When the (101) facet of BaSrCl₄ in P4/mmm (8.2 Å thick film) is calculated with HSE06@PBE, the ionisation energy is 8.06 eV. We ran DFT-PBEsol on a neutral Mg vacancy (V_Mg) in MgZnO₂ in R-3m (biaxial ε∥ = -1.5% in (0001) ({111} in cubic indices), 28 atoms/cell) (remark: doubtful: the moment doesn't fit the electron count, so bands are partly filled on this k-mesh) and found that its computed largest gap near EF is 2.808 eV and its computed gap between the highest occupied and lowest unoccupied levels is 0.000 eV. As measured, Mg0.5Zn0.5O (alloy) has a band gap of 4.5 eV (film, metastable solid solution). We ran DFT-r2SCAN on a substitutional Ge impurity at the Si site (Ge_Si) (next to 3 Co, 1 Ni and 1 Si) in HfCoNiSi₂ in C2/m (1 out of 12) and found that its electronic DOS in a window of about ±0.4 eV centered on the Fermi energy is 0.598 states/eV per atom. When CrNbSe₄ in Pmn2₁ is calculated with DFT-HSE06, the magnetization M is 0.48 μB per atom. When NaLiMn₂O₄ in Pmm2 is calculated with vdW-DF-C09, the largest local spin magnetic moment μ_spin is 3.629 Bohr magnetons. We ran HSE06@PBE on Ga3AlN4 in Pm and found that its computed band-gap energy is 3.45 eV. In experiments on Ga3AlN4 (alloy, P63mc), the band gap is 3.95 eV (film, 106 nm, 300 K, spectroscopic ellipsometry). We ran DFT (LDA) on tetragonal ZnF₂ and found that its computed largest gap near EF is 3.258 eV and its computed gap between the highest occupied and lowest unoccupied levels is 3.258 eV. Experiment gives it a band gap of 7.0 eV. We ran DFT (LDA) on the (10-10) facet of HfN in P6₃/mmc (5.4 Å thick film) and found that its electronic DOS in a window of about ±0.2 eV centered on the Fermi energy is 0.308 states/eV per atom. When Ge₅C in P-62m is calculated with DFT (LDA), the electronic DOS in a window of about ±0.4 eV centered on the Fermi energy is 0.050 states/eV per atom. We ran DFT-r2SCAN on a neutral Ni vacancy (V_Ni) in cubic perovskite KNiF₃ (40-site supercell, all Δμ = 0 relative to the elemental phases) (remark: doubtful) and found that its defect formation enthalpy ΔHf is 4.67 eV. We ran PET-OMat-S (machine-learned potential) on neutral Li at an interstitial site (Liᵢ) in TaSiC₂ in R3m (28-site supercell, all Δμ = 0 relative to the elemental phases) and found that its defect formation enthalpy ΔHf is -0.03 eV. We ran DFT-PBEsol on a two-dimensional crystal of Sn₃S₂Se₄ in Cm (2-layer slab) (remark: doubtful) and found that its ionisation energy is 5.89 eV. We ran MACE-MPA-0 (machine-learned potential) on NaLiTaNbO₆ in R3 and found that its shear modulus (VRH average) is 34.23 GPa, its Young's modulus E in the Hill approximation is 87.48 GPa, its elastic modulus C11 is 188.6 GPa, its elastic modulus C12 is 81.40 GPa, its elastic modulus C13 is 17.35 GPa and its elastic modulus C33 is 73.35 GPa. We ran MACE-MPA-0 (machine-learned potential) on the (001) facet of HfZr₂N₃ in I4/mmm (13.8 Å thick film) and found that its γ_surf is 1.38 J/m^2. When a substitutional I impurity at the Se site (I_Se) (next to 3 Bi) in a sheet of Bi₃SbSe₃Te₃ (1 out of 6) is calculated with DFT (LDA) (remark: doubtful), the total magnetic moment per cell is 0.000 Bohr magnetons and the largest local spin magnetic moment μ_spin is 0.000 Bohr magnetons. We ran DFT-PBE on Nb₃As₃IBr₂ in Cm and found that its mass density is 6.101 g/cc, its average nearest-neighbor distance ⟨dNN⟩ is 2.596 angstrom, its lattice parameter a is 19.40 angstrom, its lattice constant b is 3.458 angstrom, its length of lattice vector c is 6.416 angstrom and its β (conventional cell) is 92.29 degrees.